Computed values

Compound  Functional  Computed widest DOS gap near the Fermi level E_F [eV]  Computed energy gap between occupied and unoccupied states [eV]  Largest local spin magnetic moment μ_spin [μB]  observed
defect chalcopyrite MnGa2Se4  RS-DDH  2.373  2.373  4.443  band gap = 2.5 eV (single crystal, 298 K, optical absorption edge), ordered moment = 4.8 μB (for Mn, neutron powder diffraction at 4.2 and 3 K)